First-principles data

Crystal; Symmetry; Case; Method; Remark; Result; observed
Ta2ReTe3S3; Cm; -; LDA; -; density of states N(E) averaged over approximately EF ± 0.2 eV 0.357 states/eV per atom; -
NbZn2; I4/mmm; -; WC; -; "density of states N(E) averaged over approximately EF ± 0.2 eV 0.301 states/eV per atom; ⟨vF⟩ 6.728 10⁵ m/s"; -
Mn5Au3; P4/mmm; -; LDA; not the ground state; "density of states N(E) averaged over approximately EF ± 0.2 eV 1.001 states/eV per atom; spin polarization around the Fermi energy 15.48 %; max. atomic spin moment ms 3.533 μB"; -
TiPt2S2Se4; P3m1; at 1 GPa; r2SCAN+D3(BJ)-ATM; -; density of states N(E) averaged over approximately EF ± 0.2 eV 0.223 states/eV per atom; -
LaIrGe2; Cmcm; -; rev-vdW-DF2; -; density of states N(E) averaged over approximately EF ± 0.2 eV 0.533 states/eV per atom; -
Ba5Hg; C2/m; -; HSE06; -; "density of states N(E) averaged over approximately EF ± 0.2 eV 1.076 states/eV per atom; Hill shear modulus 7.10 GPa; aggregate Young's modulus Y (VRH) 17.24 GPa; ν_VRH 0.214; longitudinal wave speed cL in a polycrystal 2.114 km/s; S-wave velocity of the polycrystalline material 1.275 km/s"; -
Co; Fm-3m; -; PBEsol; -; "density of states N(E) averaged over approximately EF ± 0.2 eV 1.139 states/eV per atom; ⟨vF⟩ 3.754 10⁵ m/s; spin polarization around the Fermi energy -74.18 %; max. atomic spin moment ms 1.630 μB"; Co (cubic close-packed (fcc), nanocrystalline, Fm-3m): ordered moment 1.8 μB (film, 21.6 nm, for Co, 300 K, SQUID magnetometry)
VSnNbS6; Cm; -; MS-B86bl; -; "density of states N(E) averaged over approximately EF ± 0.2 eV 0.180 states/eV per atom; spin polarization around the Fermi energy 0.36 %; max. atomic spin moment ms 1.398 μB"; -
FeHgO; C2/m; spins ferromagnetic; PBEsol; -; "density of states N(E) averaged over approximately EF ± 0.2 eV 0.601 states/eV per atom; spin polarization around the Fermi energy -36.68 %; max. atomic spin moment ms 2.673 μB"; -
InBPAs; R3m; -; HSE06; -; "density of states N(E) averaged over approximately EF ± 0.2 eV 0.191 states/eV per atom; ⟨vF⟩ 9.228 10⁵ m/s"; -
Hf2Fe6B; Fm-3m; -; vdW-DF2; -; "density of states N(E) averaged over approximately EF ± 0.2 eV 1.642 states/eV per atom; spin polarization around the Fermi energy -47.65 %; max. atomic spin moment ms 0.903 μB"; -
TaMo2Se6; Cm; -2.4% biaxial strain in the (001) plane; r2SCAN+D3(BJ); -; "density of states N(E) averaged over approximately EF ± 0.2 eV 0.412 states/eV per atom; energy relative to the unstrained structure 17.37 meV per atom; mean biaxial stress (tension positive) -5.604 GPa"; -
SiMnSe4; C2/m; +1% biaxial strain in the (100) plane; r2SCAN+rVV10; -; "density of states N(E) averaged over approximately EF ± 0.2 eV 0.127 states/eV per atom; spin polarization around the Fermi energy 22.17 %; max. atomic spin moment ms 3.288 μB; energy relative to the unstrained structure 1.691 meV per atom; mean biaxial stress (tension positive) 1.254 GPa"; -
SrPd3Li2; P6/mmm; -; PBEsol; -; density of states N(E) averaged over approximately EF ± 0.2 eV 0.283 states/eV per atom; -
PtNi4Al5; P4/m; -2% biaxial strain in the (001) plane; PBEsol; -; "density of states N(E) averaged over approximately EF ± 0.2 eV 0.406 states/eV per atom; energy relative to the unstrained structure 3.775 meV per atom; mean biaxial stress (tension positive) -2.202 GPa"; -
LiMgPtSb; F-43m; -; rMS-RPBEl; -; density of states N(E) averaged over approximately EF ± 0.2 eV 0.120 states/eV per atom; -
ordered MnP0.25As0.75; Pm; -; r²SCAN; -; "density of states N(E) averaged over approximately EF ± 0.2 eV 0.494 states/eV per atom; spin polarization around the Fermi energy -9.58 %; max. atomic spin moment ms 2.297 μB"; -
CaZn3In; I4mm; -1% biaxial strain in the (100) plane; PBEsol; -; "density of states N(E) averaged over approximately EF ± 0.2 eV 0.413 states/eV per atom; energy relative to the unstrained structure 1.121 meV per atom; mean biaxial stress (tension positive) -0.879 GPa"; -
TiW2Mn; P4/nmm; +2.4% biaxial strain in the (001) plane, other dimensions held; r²SCAN; -; "density of states N(E) averaged over approximately EF ± 0.2 eV 0.537 states/eV per atom; energy relative to the unstrained structure 28.97 meV per atom; mean biaxial stress (tension positive) 12.84 GPa"; -
FeCo4Ni2; R3m; -; MGGAC; -; "density of states N(E) averaged over approximately EF ± 0.2 eV 0.858 states/eV per atom; spin polarization around the Fermi energy -70.00 %; max. atomic spin moment ms 2.764 μB"; -
Ba2FeTaO6; P4/mmm; +1.6% biaxial strain in the (001) plane; r2SCAN+rVV10; not the ground state; "density of states N(E) averaged over approximately EF ± 0.2 eV 0.128 states/eV per atom; spin polarization around the Fermi energy -65.36 %; max. atomic spin moment ms 4.080 μB"; -
U2Ir2In; P4/mbm; -; HSE06; -; "density of states N(E) averaged over approximately EF ± 0.2 eV 0.653 states/eV per atom; spin polarization around the Fermi energy 28.56 %; max. atomic spin moment ms 1.859 μB"; -
Mo3W3Si2; R32; -; LAK; -; density of states N(E) averaged over approximately EF ± 0.2 eV 0.421 states/eV per atom; -
BaAgSi6; P4/mmm; -; PBEsol; -; density of states N(E) averaged over approximately EF ± 0.2 eV 0.336 states/eV per atom; -